DFT results

rhombohedral SrNiCu₂(11-20) surface (R-3m, No. 166), 8.2 Å film
functional: r2SCAN
calculated band gap: 0.00 eV

orthorhombic TiCoGe (Pnma, No. 62)
functional: PBEsol+DMFT
largest lasting moment of a d shell in the paramagnet: 0.184 μB
largest instantaneous moment of a d shell: 1.618 μB
mass enhancement of the quasiparticles: 1.309

tetragonal ZrNi₄P₂ (P4₂/mnm, No. 136)
functional: PBEsol
volume: 11.9 Å³/atom

CoPtF6 (R-3)
functional: r²SCAN+rVV10
largest spin moment on one atom: 2.689 μB

triclinic WSe₆ICl₆ (P-1, No. 2), P(Se) (site 3 of 3), 1 in 12
functional: LDA
remark: doubtful: it includes the strain energy of another functional's geometry
substitution energy: 0.51 eV

monoclinic CdSnZnO₃ (P2₁/m, No. 11), Li(Zn), 1 in 4
functional: BLYP+D3
substitution energy: -0.56 eV

tetragonal Sc₂AgGa₂ (P4/mbm, No. 127), Hᵢ⁰, 30-atom cell
functional: r²SCAN+D3(BJ)
density of states within about 0.4 eV of the Fermi level: 0.531 states/eV per atom

hexagonal Nb₃Te₄ (P6₃/m, No. 176)
functional: PBEsol
volume: 25.1 Å³/atom
experiment: volume 25.69 Å³/atom (diffraction)

orthorhombic Ca₂Pb₄Se₃S₃ (Pmmm, No. 47)
functional: r2SCAN
volume: 27.2 Å³/atom

triclinic tellurium(IV) bromide (P-1, No. 2), Liᵢ⁰, 30-atom cell, Br-rich
functional: rVV10
formation energy: -2.09 eV

trigonal ScCoZn (P31m, No. 157), Ir(Co) (next to 6 Sc and 3 Zn), 1 in 9
functional: HSE06
substitution energy: -2.13 eV

TlNbOF4 (C2)
functional: HISS
calculated smallest direct gap: 5.808 eV

BaAuZn2Si (I4mm), (100) surface, 4.4 Å film
functional: PBEsol
surface energy: 0.91 J/m2

cubic Sc₆Ga₂N (Fm-3m, No. 225), Cd(Ga), 1 in 8
functional: PET-MAD-S 1.6 (machine-learned potential)
substitution energy: 0.83 eV

tetragonal Hf₃Ru₂Ir (P4/mmm, No. 123)
functional: HSE06
calculated band gap: 0.00 eV

monoclinic ZrNbNiP(010) surface (P2₁/m, No. 11), 5.3 Å film
functional: PBEsol
work function: 3.77 eV

tetragonal ScPd₇Ge₂(100) surface (I4/mmm, No. 139), 6.0 Å film
functional: PBEsol
calculated band gap: 0.00 eV

Sr2Cu2In2Se3S3 (Cm)
functional: PET-OMat-S (machine-learned potential)
shear modulus (Hill average): 18.33 GPa
Young's modulus (Hill average): 48.29 GPa
highest zone-centre vibration of the computed cell: 258.8 cm⁻¹
energy of mixing from SrCuInS3 and SrCuInSe3 in the Cmcm structure: 3.938 meV/atom
Poisson's ratio (Hill average): 0.317
longitudinal speed of sound in a polycrystal: 3.608 km/s

cinnabar (mercury(II) sulfide), Te(Hg), 1 in 12
functional: r²SCAN+D3(BJ)
lattice constant a: 4.063 Å
lattice constant c: 9.718 Å
mean distance from the doped site to its 2 nearest neighbours: 2.611 Å
change in volume per atom: -0.277 %

orthorhombic GaB₂N₃ (Amm2, No. 38)
functional: HSE06+BSE
binding energy of the lowest direct exciton: 0.472 eV
energy of the lowest bright exciton: 4.074 eV
refractive index at 589 nm with excitons: 2.274

Fe4CoAl, (110) film, about 8 Å thick, with Ga for the outermost Al
functional: r2SCAN
magnetic moment: 2.05 μB/atom

triclinic In₇P₆Sb (P1, No. 1), V(P)⁰ (site 1 of 6), 28-atom cell
functional: r2SCAN
mean outward shift of the defect site's first shell of neighbours: -0.258 Å
largest shift of a host atom: 0.405 Å

monoclinic scandium orthovanadate(010) surface (P2/c, No. 13), 5.2 Å film
functional: PBEsol
surface energy: 0.17 J/m2

Pb₂SnS₃, (100) film, about 8 Å thick ({110} on the underlying cubic axes)
functional: LDA+U
calculated smallest direct gap: 1.068 eV